Simulation summary

| formula | space group | system | theory | atomic volume [A^3/atom] | measured |
|---|---|---|---|---|---|
| VP4 | C2/c | - | r²SCAN | 15.7 | - |
| SrPdCuGe2 | I-4m2 | at 16 GPa | r²SCAN | 16.8 | - |
| Cd6ZnS2Se5 | R3m | - | PET-OMAD-S (machine-learned potential) | 26.3 | - |
| RbMgAsBrCl5 | P1 | - | GGA-PBEsol | 30.1 | - |
| Si3C2Sn | Cm | - | DFT-LDA | 15.1 | - |
| rutile ZnF2 | - | - | DFT-LDA | 11.2 | volume = 11.55 Å³/atom (diffraction) |
| NaHSe | C2 | - | r²SCAN | 25.0 | - |
| BeCdHg2Te4 | P-42m | - | revTPSS | 31.7 | - |